DFT results

formula  symmetry  functional  result  measured
MgSe  R3m  r2SCAN+rVV10  high-frequency edge of the phonon DOS 346 1/cm; highest LO phonon frequency at Γ 346 1/cm; average phonon frequency 193 1/cm; Debye temperature from the first moment of the phonon density of states 370 K; largest gap in the phonon spectrum 92 1/cm; zero-point energy 35.8 meV/atom  -
VAs2O7  P21  r2SCAN+U  high-frequency edge of the phonon DOS 984 1/cm; highest LO phonon frequency at Γ 983 1/cm; average phonon frequency 423 1/cm; Debye temperature from the first moment of the phonon density of states 811 K; largest gap in the phonon spectrum 137 1/cm; zero-point energy 78.6 meV/atom  -
AgBi<sub>2</sub>S<sub>3</sub>Cl  P2<sub>1</sub>/m, no. 11  DFT (r2SCAN)  high-frequency edge of the phonon DOS 307 1/cm; highest LO phonon frequency at Γ 307 1/cm; average phonon frequency 136 1/cm; Debye temperature from the first moment of the phonon density of states 261 K; largest gap in the phonon spectrum 0 1/cm; zero-point energy 25.3 meV/atom  -
anti-Th3P4-type Nd<sub>4</sub>Sb<sub>3</sub>  -  r2SCAN+rVV10  high-frequency edge of the phonon DOS 154 1/cm; average phonon frequency 102 1/cm; Debye temperature from the first moment of the phonon density of states 195 K; largest gap in the phonon spectrum 21 1/cm; zero-point energy 18.9 meV/atom; specific heat at constant volume at 298 K 0.181 J/(g K)  -
LaCuMnSe<sub>3</sub>  P2<sub>1</sub>/m, no. 11  DFT (r2SCAN)  high-frequency edge of the phonon DOS 208 1/cm; highest LO phonon frequency at Γ 202 1/cm; average phonon frequency 123 1/cm; Debye temperature from the first moment of the phonon density of states 237 K; largest gap in the phonon spectrum 0 1/cm; zero-point energy 23.0 meV/atom  -
chalcopyrite zinc silicon diarsenide  -  DFT (r2SCAN)  high-frequency edge of the phonon DOS 419 1/cm; highest LO phonon frequency at Γ 408 1/cm; average phonon frequency 215 1/cm; Debye temperature from the first moment of the phonon density of states 413 K; largest gap in the phonon spectrum 122 1/cm; zero-point energy 40.1 meV/atom  Debye temperature 347 K (calorimetric, specific heat)
Ni2NbAl  Fm-3m  DFT (r2SCAN)  high-frequency edge of the phonon DOS 329 1/cm; average phonon frequency 177 1/cm; Debye temperature from the first moment of the phonon density of states 339 K; largest gap in the phonon spectrum 84 1/cm; zero-point energy 32.8 meV/atom; specific heat at constant volume at 298 K 0.391 J/(g K)  Debye temperature 280 K (Heusler)
PtGeO<sub>4</sub>  C2/m, no. 12  r2SCAN+rVV10  high-frequency edge of the phonon DOS 688 1/cm; highest LO phonon frequency at Γ 688 1/cm; average phonon frequency 432 1/cm; Debye temperature from the first moment of the phonon density of states 828 K; largest gap in the phonon spectrum 9 1/cm; zero-point energy 80.3 meV/atom  -